{"compound": "Sb4Se3Te3", "space_group": "Pm", "method": "SevenNet-0+D3(BJ) (machine-learned potential)", "volume [Å³/atom]": 28.7}
{"compound": "MoN2V(11-20) surface", "space_group": "P-6m2", "system": "d_slab = 4.2 Å", "method": "LDA", "remark": "doubtful: it includes the strain energy of another functional's geometry", "surface energy [J/m2]": 2.88}
{"compound": "Mo5Ge3", "space_group": "I4/mcm", "method": "LDA", "density of states within about 0.4 eV of the Fermi level [states/eV per atom]": 0.619}
{"compound": "Al3As4Ga", "space_group": "P-43m", "method": "PBEsol", "lattice constant a [Å]": 5.677}
{"compound": "GeS", "system": "I substituting for S in a sheet, 1 in 16", "method": "LDA", "work function [eV]": 3.85}
{"compound": "MgO3Zn2", "space_group": "P3m1", "system": "Ni(Zn) defect (site 1 of 2), with 25% nickel", "method": "PW91", "net spin moment of the cell [μB]": 2, "largest spin moment on one atom [μB]": 1.539}
{"compound": "In3PSb2", "space_group": "Imm2", "system": "(010) surface, 13.4 Å film", "method": "revTPSS", "remark": "doubtful: it includes the strain energy of another functional's geometry", "surface energy [J/m2]": 0.36}
{"compound": "ZrNbN2", "space_group": "P-6m2", "system": "(11-20) surface, 7.7 Å film", "method": "PBE", "density of states within about 0.2 eV of the Fermi level [states/eV per atom]": 0.656}
{"compound": "AlGaPSb", "space_group": "R3m", "system": "Sn(Al) defect, 1/7 substitution", "method": "PBE", "density of states within about 0.4 eV of the Fermi level [states/eV per atom]": 0.126}
{"compound": "hexagonal diamond Sn(0001) surface", "system": "film thickness: 7.7 Å, termination: H", "method": "r2SCAN+D3(BJ)", "theoretical band gap [eV]": 0.29, "experiment": "bulk Sn (α): band gap = 0.0 eV (0 K, direct)"}
{"compound": "FeMnV2", "space_group": "P4/mmm", "system": "Cr(Fe) defect, with 25% chromium", "method": "PBEsol", "density of states within about 0.4 eV of the Fermi level [states/eV per atom]": 0.773, "spin polarisation near the Fermi level [%]": 7.67, "net spin moment of the cell [μB]": 0.383, "largest spin moment on one atom [μB]": 0.281}
{"compound": "CdZn2O3", "space_group": "Cm", "method": "r2SCAN", "theoretical widest gap near the Fermi level [eV]": 0.662, "theoretical gap between filled and empty levels [eV]": 0.662}
{"compound": "CdMgS2", "space_group": "P3m1", "system": "P(S) defect (next to 1 Cd and 3 Mg), 1/18 substitution", "method": "vdW-DF2", "remark": "doubtful: it includes the strain energy of another functional's geometry", "substitution energy [eV]": 3.33}
{"compound": "AlAs6Ga4In", "space_group": "P3m1", "method": "PET-MAD-S 1.6+D3(BJ) (machine-learned potential)", "elastic constant C44 [GPa]": 30.11, "highest zone-centre vibration of the computed cell [cm⁻¹]": 378.9, "energy of mixing from InGa5As6 and InAl5As6 in the P3m1 structure [meV/atom]": 0.954}
{"compound": "O3-NaCoO2", "space_group": "R-3m", "system": "(11-20) surface, 4.4 Å film", "method": "PBE", "work function [eV]": 3.49}
{"compound": "B1 MgS(001) surface", "system": "d_slab = 15.5 Å", "method": "HSE06@PBE", "electron affinity [eV]": 2.26}
{"compound": "B2 InY", "method": "r2SCAN", "volume [Å³/atom]": 26.5, "experiment": "volume = 27.65 Å³/atom (diffraction)"}
{"compound": "GeMoSi5W2", "space_group": "Cm", "system": "neutral V(Si) defect (next to 3 Ge, 1 Mo, 2 Si and 4 W), 27-atom simulation cell", "method": "r2SCAN", "mean outward shift of the defect site's first shell of neighbours [Å]": -0.012, "largest shift of a host atom [Å]": 0.184}
{"compound": "Sn6SiGeO16", "space_group": "Immm", "method": "PBE", "energy of mixing from Sn3GeO8 and Sn3SiO8 in the Cmmm structure [meV/atom]": 2.692}
{"compound": "AgGa6Hf4Zn", "space_group": "C2/m", "method": "PBE", "remark": "doubtful: it includes the strain energy of another functional's geometry", "formation energy [eV/atom]": -0.32}
{"compound": "AlGaInN4Y", "space_group": "Cm", "method": "PBE", "remark": "doubtful: it includes the strain energy of another functional's geometry", "formation energy [eV/atom]": -0.63}
{"compound": "Se2SnTe2Ti", "space_group": "Pm", "method": "r2SCAN+rVV10", "theoretical band gap [eV]": 0.00}
{"compound": "GaTi2(10-10) surface", "space_group": "P6_3/mmc", "system": "d_slab = 15.5 Å", "method": "PBEsol", "mean distance to the nearest neighbour [Å]": 2.599, "distance between the film's outermost nuclei [Å]": 14.28, "shortest distance between two atoms [Å]": 2.556}
{"compound": "beta-N4Si3(0001) surface", "system": "d_slab = 4.4 Å", "method": "PBEsol", "theoretical smallest direct gap [eV]": 1.364, "experiment": "bulk N4Si3 (cubic spinel, Fd-3m): band gap = 4.8 eV (powder, soft X-ray absorption and emission spectroscopy)"}
{"compound": "Cd4SbSe5Te2Zn4", "space_group": "Pmm2", "system": "well-separated dopants", "method": "PBE", "shortest distance between the two Sb atoms [Å]": 6.341}
{"compound": "PbS2Sn", "space_group": "Amm2", "system": "neutral V(Pb) defect, vs. pure elements, 24 atoms/cell", "method": "r2SCAN", "formation energy [eV]": 2.07}
{"compound": "CuAu-ordered AsGa2P", "system": "Hg(Ga) defect, with 5% mercury", "method": "r2SCAN", "lattice constant a [Å]": 3.940, "lattice constant c [Å]": 5.577, "mean distance from the doped site to its 4 nearest neighbours [Å]": 2.543, "change in volume per atom [%]": 0.890}
{"compound": "Al3In2N6Y", "space_group": "P3m1", "system": "C(N) defect (site 1 of 6), 1/24 substitution", "method": "PBE", "remark": "doubtful: it includes the strain energy of another functional's geometry", "substitution energy [eV]": 4.18}
{"compound": "ScInSi2O7", "space_group": "C2", "method": "r2SCAN", "theoretical widest gap near the Fermi level [eV]": 4.293, "theoretical gap between filled and empty levels [eV]": 4.293}
{"compound": "GeSe2", "space_group": "P-3m1", "system": "nanosheet, N = 2 layers", "method": "RPBE+SOC", "work function [eV]": 5.44}
{"compound": "AlAsBiIn", "space_group": "R3m", "system": "Ge(As) defect, 1/7 substitution", "method": "PBE+D3(BJ)", "remark": "doubtful: it includes the strain energy of another functional's geometry", "substitution energy [eV]": 1.03}
{"compound": "ScCu2InO4", "space_group": "P-3m1", "method": "revPBE", "remark": "doubtful: it includes the strain energy of another functional's geometry", "formation energy [eV/atom]": -1.60}